Simulation summary

* K2TiF5 (Pmmm): r2SCAN+U volume 17.9 Å³ per atom
* Ca2Hf3O8 (Pm): r²SCAN volume 12.8 Å³ per atom
* Cu2SnBr6 (C2/m): r2SCAN+rVV10 volume 28.1 Å³ per atom
* LiHB2O4 (Pc): r²SCAN volume 7.1 Å³ per atom
* La3ThO5N (Pm): r²SCAN volume 16.4 Å³ per atom
* Ba2MgGe2 (P4/mbm): GGA-PBE volume 31.4 Å³ per atom
* Li2TlPS4 (I-42m): r2SCAN+rVV10 volume 21.3 Å³ per atom
* RbNaS3 (Cmc21): r2SCAN+rVV10 volume 26.9 Å³ per atom
* CaAgSb (Pnma): r2SCAN+rVV10 volume 24.6 Å³ per atom [experiment: volume = 24.75 Å³/atom (diffraction)]
* Li5TlO3 (R3m): r2SCANh volume 10.9 Å³ per atom
* TlAlBr4 (Pnna): r2SCAN+rVV10 volume 32.9 Å³ per atom
* SnI2 (P-3m1): r2SCAN+rVV10 volume 40.6 Å³ per atom